[r²SCAN+rVV10] Sb2Se3 in Pnma, orthorhombic, +3% uniaxial strain parallel to [010]: calculated direct gap Eg,dir = 0.918 eV; vs observed: unstrained Sb2Se3 (orthorhombic, Pnma): smallest direct gap 1.17 eV (298 K)
[GLLB-SC] NaSbTe2 in R-3m, rhombohedral, +3.6% uniaxial strain parallel to [0001]: calculated direct gap Eg,dir = 1.794 eV; vs observed: unstrained NaSbTe2 (alloy, Fm-3m): band gap 0.47 eV
[DFT (r2SCAN)] AlInSc2O6 in P-6m2, hexagonal, in the unit cell of Sc2GaAlO6: calculated direct gap Eg,dir = 3.720 eV
[PBE0@PBE] MgO, -1.6% uniaxial strain parallel to [111]: calculated direct gap Eg,dir = 7.598 eV; vs observed: unstrained MgO (rock-salt, Fm-3m): band gap 7.8 eV (approximate)
[hybrid DFT (HSE06)] SnCdSSe, sheet, -1.6% biaxial strain in its plane: calculated direct gap Eg,dir = 0.886 eV
[DFT (r2SCAN)] zinc-blende GeC in F-43m: calculated direct gap Eg,dir = 3.687 eV
[DFT-PBEsol] AlInCu2Se4 in I-4, tetragonal: calculated direct gap Eg,dir = 0.276 eV
[HSE06@PBE] GeBi2Se2Te2, two-dimensional (2D) nanosheet: calculated direct gap Eg,dir = 0.632 eV
[GW (G0W0 from PBE)] GaLiS2 in P-3m1, trigonal, (0001) biaxial strain, ε∥ = +3%, ε⊥ = 0: calculated direct gap Eg,dir = 3.028 eV; vs observed: unstrained GaLiS2 (Pna21): band gap 4.15 eV
[GW (G0W0 from PBE)] HfSnO4 in Cmmm, orthorhombic: calculated direct gap Eg,dir = 3.933 eV
[GW (G0W0 from PBEsol)] hexagonal BN, -1% uniaxial strain parallel to [11-20]: calculated direct gap Eg,dir = 5.155 eV; vs observed: BN (hexagonal (layered), P63/mmc): smallest direct gap 6.42 eV (film, 300 K, photocurrent excitation spectroscopy)
[DFT-PBEsol] GeSi4 in R3m, rhombohedral: calculated direct gap Eg,dir = 1.220 eV
[hybrid DFT (HSE06)] LuYSi2O7 in C2, monoclinic, under 1.5 GPa: calculated direct gap Eg,dir = 6.643 eV
[DFT-PBEsol] SnS, two-dimensional (2D) nanosheet, in the unit cell of SnSe: calculated direct gap Eg,dir = 1.385 eV
[HSE06@PBE] GaBNP in P-6m2, hexagonal, -1.2% (0001) biaxial strain: calculated direct gap Eg,dir = 0.804 eV
[DFT-PBE] AlSb, (110) biaxial strain, ε∥ = +3%, ε⊥ = 0: calculated direct gap Eg,dir = 0.683 eV; vs observed: unstrained AlSb (F-43m): smallest direct gap 2.22 eV
[HSE06@PBE] AlTlO2 in Fd-3m, cubic, in the unit cell of KAlO2: calculated direct gap Eg,dir = 3.762 eV
[DFT-PBEsol] Na2K2PBr in P4mm, tetragonal: calculated direct gap Eg,dir = 0.177 eV
[HSE06@PBE] Na5CsS6 in Amm2, orthorhombic: calculated direct gap Eg,dir = 2.651 eV
[AM05] beta-SbO2 in C2/c, +3% uniaxial strain along [100], other dimensions held: calculated direct gap Eg,dir = 2.175 eV; vs observed: unstrained SbO2 (Pna21): band gap 3.26 eV (powder, UV-vis absorption at room temperature)
[HSE06@PBE] Lu2ZnS4 in Fd-3m: calculated direct gap Eg,dir = 1.653 eV; vs observed: Lu2ZnS4 (olivine type, Pnma): band gap 3.7 eV
[revPBE] Ba2HfTiO6 in P4/mmm, at 1.5 GPa: calculated direct gap Eg,dir = 1.998 eV
[GW (G0W0 from PBEsol)] 6H-SiC in P63mc: calculated direct gap Eg,dir = 4.059 eV; vs observed: SiC (3C, F-43m): smallest direct gap 6.0 eV (298 K)
[DFT (LDA)] MoW3Se8 in Pmm2, orthorhombic: calculated direct gap Eg,dir = 1.073 eV
[PBE0] MoWS2Se2 in P-6m2, hexagonal: calculated direct gap Eg,dir = 1.891 eV; vs observed: MoWS2Se2 (alloy, P63/mmc): optical gap 1.74 eV (nanostructure, UV-Vis absorbance)
[vdW-DF-cx] PbSrHfSnO6 in Pmmm, at 9 GPa: calculated direct gap Eg,dir = 3.452 eV
[HSE06@PBE] AlGa5P6 in R3, rhombohedral: calculated direct gap Eg,dir = 2.275 eV
[MS2] Al3ScB2N6 in P1, triclinic: calculated direct gap Eg,dir = 3.044 eV
[DFT-PBEsol] Li2TaNbO6 in R3, at 12 GPa: calculated direct gap Eg,dir = 4.064 eV
[PW91] Al2PAs in P-4m2: calculated direct gap Eg,dir = 1.497 eV
[hybrid DFT (HSE06)] CdRbF3 in Pm-3m, cubic, in the unit cell of RbZnF3: calculated direct gap Eg,dir = 8.718 eV
[DFT (LDA)] α-MgCl2 in R-3m: calculated direct gap Eg,dir = 5.116 eV; vs observed: band gap 9.2 eV